calcium rhodium cobalt phosphide (CaRhCoP<sub>2</sub>) (No. 119), +4.5% shear strain between [110] and [001] by MACE-MPA-0 (machine-learned potential) (remark: without LO-TO splitting) => highest Γ-point phonon frequency 340 1/cm
magnesium cadmium mercury selenide (MgCd<sub>2</sub>HgSe<sub>4</sub>) (No. 121) by DFT (PBEsol) => bulk modulus K 50 GPa
potassium titanium ruthenium carbide (K<sub>2</sub>TiRuC<sub>6</sub>) (No. 225) by SevenNet-0 (machine-learned potential) => E<sub>f</sub> 1.43 eV atom⁻¹
In<sub>3</sub>AlSb<sub>2</sub>As<sub>2</sub> (No. 160) by r2SCAN+SOC (remark: doubtful: it includes the strain energy of another functional's geometry) => E<sub>f</sub> -0.31 eV atom⁻¹
titanium vanadium molybdenum oxide (TiVMo<sub>2</sub>O<sub>6</sub>) (No. 146) by PET-OMat-S (machine-learned potential) (remark: without LO-TO splitting) => highest Γ-point phonon frequency 616 1/cm
CaAg<sub>2</sub>SiTe<sub>4</sub> (No. 121) by PET-OMat-S+D3(BJ) (machine-learned potential) (remark: doubtful: it relaxed to a cell whose proportions differ from the given one's by over 8%) => E<sub>f</sub> -0.35 eV atom⁻¹
SrAu<sub>2</sub>Sn<sub>2</sub> intermetallic (No. 11) by DFT (PBEsol) => lowest zone-center optical phonon frequency (negative if imaginary) 30.58 1/cm
LaTeF (No. 129) by vdW-DF3-opt1 (remark: doubtful: it includes the strain energy of another functional's geometry) => E<sub>f</sub> -2.85 eV atom⁻¹
chalcopyrite silver aluminum diselenide (No. 122), +2% uniaxial strain along [001], other dimensions held by GLLB-SC => calculated band gap 2.51 eV; vs observed: unstrained AgAlSe2 (I-42d): band gap 2.55 eV
Ca4RuIrRh2N4 (Fmmm, #69) by r2SCAN+SOC => electronic DOS in a window of about ±0.4 eV centered on the Fermi energy 0.433 states/eV per atom, E<sub>mix</sub> (ref. Ca<sub>2</sub>IrRhN<sub>2</sub> and Ca<sub>2</sub>RuRhN<sub>2</sub>, both Pmmm) -1.458 meV/atom
YPtPdIn intermetallic (No. 216) by BEEF-vdW => electronic DOS in a window of about ±0.2 eV centered on the Fermi energy 0.504 states/eV per atom, Fermi velocity averaged over the Fermi surface 6.945 10⁵ m/s
lanthanum gallium oxide (La<sub>3</sub>GaO) (No. 221), on the lattice of La3AlO by DFT (r2SCAN) => electronic DOS in a window of about ±0.2 eV centered on the Fermi energy 0.581 states/eV per atom
NbRh (P4/mmm), +1.6% biaxial strain in the (100) plane by SevenNet-l3i5 (machine-learned potential) => lowest zone-center optical phonon frequency (negative if imaginary) 73.57 1/cm
Mg<sub>4</sub>IrCu<sub>3</sub> intermetallic (No. 123) by hybrid DFT (HSE06) => calculated band gap 0.00 eV
GaAlBNAs<sub>2</sub> (No. 8) by AM05 => calculated band gap 0.00 eV
palladium platinum germanide (PdPt<sub>5</sub>Ge<sub>3</sub>) (No. 38) by HISS => calculated band gap 0.00 eV
RuNi<sub>2</sub>Cu intermetallic (No. 187), -2.25% uniaxial strain along [1-100], other dimensions held by DFT (PBEsol) => calculated band gap 0.00 eV
Ga<sub>3</sub>AlPAs<sub>3</sub> (No. 25) by r2SCAN+D4 => volume per atom 21.9 Å^3/atom
Ga<sub>2</sub>Al<sub>2</sub>B<sub>3</sub>As<sub>7</sub> (No. 119) by PET-OMAD-S (machine-learned potential) => bulk modulus K 87 GPa
TlHF<sub>2</sub> (No. 166), +1% uniaxial strain along [0001] by DFT (r2SCAN) => volume per atom 19.4 Å^3/atom
Sr<sub>2</sub>ZnGa<sub>3</sub>Al<sub>4</sub> intermetallic (No. 115) by DFT (PBEsol) => E<sub>f</sub> -0.35 eV atom⁻¹
indium gallium aluminum antimonide (In<sub>2</sub>GaAlSb<sub>4</sub>) (No. 121) by DFT (r2SCAN) => E<sub>f</sub> -0.23 eV atom⁻¹
HfZrMg<sub>10</sub> intermetallic (No. 12) by r2SCAN+rVV10 => E<sub>f</sub> 0.08 eV atom⁻¹
CdScAsS (No. 160) by hybrid DFT (HSE06) => calculated band gap 2.21 eV
Na<sub>2</sub>CdZn<sub>3</sub>AlGaTe<sub>8</sub> (No. 1) by MACE-MPA-0 (machine-learned potential) => lowest zone-center optical phonon frequency (negative if imaginary) 31.48 1/cm
Pb3Sn2CdTe6 (C2/m) by DFT (PBEsol) => lowest zone-center optical phonon frequency (negative if imaginary) 22.30 1/cm
GeSiO<sub>4</sub> (No. 65) by vdW-DF => lowest zone-center optical phonon frequency (negative if imaginary) 150.1 1/cm
SnPb2CGe2 (I-4m2) by DFT (r2SCAN) => cell length a 4.183 angstrom, unit-cell parameter c 18.02 angstrom, mass per unit volume 7.272 g/cm3, nearest-neighbor distance averaged over all atoms 2.520 angstrom, minimum first-shell coordination distance d<sub>min</sub> of C 2.422 angstrom, largest C–ligand distance in the first coordination shell 2.422 angstrom
titanium tin nitride (Ti<sub>2</sub>SnN) (No. 166) by DFT (LDA) (remark: without LO-TO splitting) => highest Γ-point phonon frequency 626 1/cm
calcium bismuth oxide (Ca<sub>4</sub>Bi<sub>6</sub>O<sub>13</sub>) (No. 38) by TASK (remark: doubtful) => electron effective mass m* 0.36 m_e
barium copper hafnium selenide (BaCu<sub>2</sub>HfSe<sub>4</sub>) (No. 23) by hybrid DFT (HSE06) => calculated minimum direct band gap 2.308 eV
Pt2S3Te (P3m1), +3% biaxial strain in the (0001) plane by SCAN => electronic DOS in a window of about ±0.2 eV centered on the Fermi energy 0.214 states/eV per atom